DFT results

orthorhombic CuInSiO4 in Imma, Bi(Si) center, 1 in 6; HSE06; calculated largest eigenvalue gap in the neighborhood of the Fermi level 1.072 eV; calculated energy separation between the highest filled and lowest empty states 0.496 eV; M_tot per cell 1 Bohr magnetons; largest single-site spin moment (m_max) 0.424 Bohr magnetons
orthorhombic barium lanthanum telluride BaLa2Te4 in Cmcm, Sb(Te) center (next to 2 Ba and 2 La), 1 in 16; HSE06; calculated largest eigenvalue gap in the neighborhood of the Fermi level 0.854 eV; calculated energy separation between the highest filled and lowest empty states 0.854 eV; M_tot per cell 1 Bohr magnetons; largest single-site spin moment (m_max) 0.505 Bohr magnetons
tetragonal Ag4Br3I in I-42m, v(Br)^{0} center (site 2 of 2), 32-atom cell; r2SCAN (remark: doubtful: the moment doesn't fit the electron count, so bands are partly filled on this k-mesh); calculated largest eigenvalue gap in the neighborhood of the Fermi level 1.924 eV; calculated energy separation between the highest filled and lowest empty states 0.000 eV [observed: undoped AgBr0.75I0.25 (alloy, Fm-3m): band gap = 2.45 eV (4.2 K, analysis of the indirect optical absorption edge)]
monoclinic MgZn2S2Se in Cm; HISS; calculated largest eigenvalue gap in the neighborhood of the Fermi level 3.718 eV; calculated energy separation between the highest filled and lowest empty states 3.718 eV